- zircon-type LuPO4 (I41/amd): B3LYP elastic tensor component C33 382 GPa, elastic tensor component C44 80.9 GPa, elastic tensor component C66 24.6 GPa [expt.: C33 = 382 GPa (Brillouin scattering), C44 = 84.6 GPa (Brillouin scattering), C66 = 21.7 GPa (Brillouin scattering)]
- α-Fe: rVV10 μ_spin(Fe) 2.18 μB [expt.: ordered moment = 2.2 μB (for Fe, polarized neutron diffraction)]
- spinel ZnGa₂O₄: r2SCAN+D3 shear modulus of a randomly oriented polycrystal 87.7 GPa, isotropic Young's modulus 230 GPa, isotropic transverse contraction ratio 0.310, elastic tensor component C11 275 GPa, elastic tensor component C12 165 GPa, elastic tensor component C13 165 GPa [expt.: Young's modulus = 227 GPa (polycrystal)]
- natisite-type Li₂TiGeO₅: PBE0 (remark: of the electrons alone, at long wavelengths) real part of the refractive index 1.81, refractive index anisotropy (Δn) 0.0601
- MgTa2O6 (P42/mnm): HSEsol calculated energy gap 4.45 eV [expt.: band gap = 4.28 eV (absorption edge in optical transmission)]
- chalcopyrite AgGaS2 (I-42d): optB88-vdW shear modulus of a randomly oriented polycrystal 18.0 GPa, isotropic Young's modulus 49.4 GPa, isotropic transverse contraction ratio 0.369, elastic tensor component C11 82.8 GPa, elastic tensor component C12 56.2 GPa, elastic tensor component C13 54.7 GPa [expt.: shear modulus = 19 GPa, Young's modulus = 52 GPa, Poisson's ratio = 0.37, C11 = 87.9 GPa (chalcopyrite, Brillouin scattering), C12 = 56 GPa (average of published measurements), C13 = 59.2 GPa (tetragonal, single crystal, 298 K)]
- Ca₃Cr₂Si₃O₁₂ (Ia3̄d): r2SCAN+U calculated energy gap 3.76 eV
- cubic NiS₂: r2SCAN+D4 E_f -0.46 eV atom⁻¹ [expt.: formation enthalpy = -131.4 kJ/mol, or -0.454 eV/atom (298 K)]
- tetragonal TlSe: PBE0 mean atomic volume 29.5 A^3/atom [expt.: volume = 28.02 Å³/atom (diffraction)]
- Be2C (Fm-3m): r2SCANh elastic tensor component C33 616 GPa, elastic tensor component C44 216 GPa, elastic tensor component C66 216 GPa
- wakefieldite (YVO₄): PBE+D3 lattice parameter a 7.136 angstrom, unit-cell edge length c 6.290 angstrom [expt.: a = 7.105, c = 6.29 Å (wakefieldite)]
- perovskite KMgF3 (Pm-3m): optB86b-vdW lattice parameter a 4.006 angstrom [expt.: a = 3.973 Å (perovskite, pseudocubic one-formula cell)]
- Ce₇Ni₃ (P6₃mc): r2SCAN+D3 (remark: it relaxed far from the starting structure) E_f -0.10 eV atom⁻¹
- Ca2Ta2O7 (C2): HSEsol E_f -3.21 eV atom⁻¹
- erbium aluminum garnet (Er₃Al₅O₁₂): HSE06+D3 lattice parameter a 11.840 angstrom [expt.: a = 11.98 Å (garnet)]
- geikielite (MgTiO3) (R-3): PBEsol, harmonic, on the crystal relaxed again in that (remark: without LO-TO splitting) highest Γ-point phonon frequency 702 cm^-1 [expt.: highest zone-centre phonon = 714 cm⁻¹ (powder, 293 K, Raman spectroscopy)]
- MnGa₄ (Im3̄m): SCAN E_f -0.13 eV atom⁻¹
- alpha-BiB₃O₆: MS2 E_f -2.17 eV atom⁻¹
- C15 ScIr₂ (Fd3̄m): r2SCAN E_f -0.81 eV atom⁻¹ [expt.: formation enthalpy = -198.9 kJ/mol, or -0.6872 eV/atom (powder, direct synthesis calorimetry)]
- alpha-Sm (R3̄m): revTPSS lattice parameter a 3.603 angstrom, unit-cell edge length c 25.992 angstrom [expt.: a = 3.629, c = 26.207 Å (αSm type (rhombohedral), 297 K)]
- 2H-MoSe2 (P63/mmc): optB88-vdW E_f -0.67 eV atom⁻¹ [expt.: formation enthalpy = -234.4 kJ/mol (298 K, fluorine combustion calorimetry)]
- ZnAl2O4 spinel (Fd-3m): vdW-DF2 mean atomic volume 10.1 A^3/atom [expt.: volume = 9.44 Å³/atom (diffraction)]
- hexagonal VB₂: HSE06 elastic tensor component C33 573 GPa, elastic tensor component C44 248 GPa, elastic tensor component C66 314 GPa
- Heusler Ni₂VGa: r2SCAN lattice parameter a 5.740 angstrom [expt.: a = 5.806 Å (diffraction)]
- ZrS3 (P21/m): r2SCANh (remark: the highest polar mode's) zone-center transverse-optic mode frequency ω_TO 551 cm^-1
- thiospinel CuRh₂S₄: revPBE net spin moment 0.00 μB/atom
- rock salt NaF (Fm3̄m): rVV10 calculated minimum direct energy gap 6.00 eV [expt.: band gap = 11.0 eV]
- KI (Fm3̄m), on the r2SCAN+rVV10 structure: HSE06 (remark: on the structure from r²SCAN+rVV10) optical dielectric constant 2.76 [expt.: electronic permittivity = 2.64 (squared refractive index extrapolated from visible to infinite wavelength)]
- Mn5Si3-type Zr₅Si₃: HSEsol Debye temperature 503 K [expt.: Debye temperature = 434 K (calorimetric, low-temperature specific heat)]
- CeTe₃ (Cmcm): RPBE (remark: it relaxed far from the starting structure) E_f -0.98 eV atom⁻¹
- defect chalcopyrite CdIn₂Te₄: PBE0 lattice parameter a 6.367 angstrom, unit-cell edge length c 12.536 angstrom [expt.: a = 6.204, c = 12.4 Å (thiogallate)]
- NbCo₃ (P6₃mc): optB88-vdW mean atomic volume 12.3 A^3/atom